chalcopyrite CdSiAs₂
functional: PBEsol
calculated largest spacing between adjacent energy levels near the Fermi level: 0.588 eV
calculated highest occupied to lowest unoccupied eigenvalue gap: 0.588 eV
measured: band gap = 1.55 eV

hexagonal AlBaBO₃F₂ (#176), neutral vacancy on the oxygen sublattice, 48-atom cell
functional: PBEsol
calculated largest spacing between adjacent energy levels near the Fermi level: 4.241 eV
calculated highest occupied to lowest unoccupied eigenvalue gap: 4.241 eV
measured: undoped AlBaBO3F2 (P-62c): optical gap = 7.52 eV (UV absorption edge)

In2GaBP4 (Pm), Ge substituting for P (site 4 of 4), 1 in 16
functional: PBEsol
calculated largest spacing between adjacent energy levels near the Fermi level: 0.301 eV
calculated highest occupied to lowest unoccupied eigenvalue gap: 0.000 eV

cubic CaSiO₃ perovskite (#221), rhodium on the silicon site, 1 in 8
functional: DD-RSH-CAM
remark: doubtful
calculated largest spacing between adjacent energy levels near the Fermi level: 3.389 eV

NiCO3 (R-3c), neutral O interstitial, 40-atom cell
functional: PBEsol
remark: not the ground state
calculated largest spacing between adjacent energy levels near the Fermi level: 0.359 eV
calculated highest occupied to lowest unoccupied eigenvalue gap: 0.359 eV

rhombohedral Zn₃Cd₄S₅Te₂ (#160)
functional: HSE06
calculated largest spacing between adjacent energy levels near the Fermi level: 0.490 eV
calculated highest occupied to lowest unoccupied eigenvalue gap: 0.490 eV

monoclinic Pt₅Nb₄Ge₅ (#5), neutral vacancy on the platinum sublattice (7-fold site), 28-atom cell
functional: r2SCAN-L
calculated largest spacing between adjacent energy levels near the Fermi level: 0.648 eV
calculated highest occupied to lowest unoccupied eigenvalue gap: 0.648 eV

monoclinic LaBaF₅ (#15), potassium on the barium site, 1 in 6
functional: HSE06
calculated largest spacing between adjacent energy levels near the Fermi level: 9.081 eV
calculated highest occupied to lowest unoccupied eigenvalue gap: 0.000 eV
M_tot per cell: 1 μB
maximum spin magnetic moment on a single atom: 0.083 μB

montebrasite (LiHAlPO₅), lead on the aluminum site (site 1 of 2), 1 in 4
functional: GW (G0W0@r2SCAN)
calculated largest spacing between adjacent energy levels near the Fermi level: 3.857 eV
calculated highest occupied to lowest unoccupied eigenvalue gap: 2.231 eV

zircon-type VGdO₄, silver on the vanadium site, 1 in 6
functional: HSE06
remark: doubtful
calculated largest spacing between adjacent energy levels near the Fermi level: 1.485 eV

tetragonal PtSnO₄ (#109)
functional: GW (G0W0@r2SCAN)
calculated largest spacing between adjacent energy levels near the Fermi level: 2.484 eV
calculated highest occupied to lowest unoccupied eigenvalue gap: 2.484 eV

stannite CdCu₂SiTe₄ (#121)
functional: optB86b-vdW
calculated largest spacing between adjacent energy levels near the Fermi level: 0.369 eV
calculated highest occupied to lowest unoccupied eigenvalue gap: 0.369 eV

P, substitutional oxygen in a sheet, 1 in 48
functional: HSE06
remark: doubtful: the cell isn't fully relaxed
calculated largest spacing between adjacent energy levels near the Fermi level: 1.159 eV
calculated highest occupied to lowest unoccupied eigenvalue gap: 0.000 eV

tetragonal TiTlCs₂Br₆ (#139), chlorine on the bromine site, 1 in 18
functional: HSE06
remark: doubtful
calculated largest spacing between adjacent energy levels near the Fermi level: 2.670 eV

paraelectric Al₂BaO₄
functional: HSE06
calculated largest spacing between adjacent energy levels near the Fermi level: 5.618 eV
calculated highest occupied to lowest unoccupied eigenvalue gap: 5.618 eV
measured: Al2BaO4 (P63): band gap = 5.8 eV (approximate)

triclinic ordered Hg₀.₅Zn₀.₅Se (#1)
functional: B3PW91
calculated largest spacing between adjacent energy levels near the Fermi level: 1.069 eV
calculated highest occupied to lowest unoccupied eigenvalue gap: 1.069 eV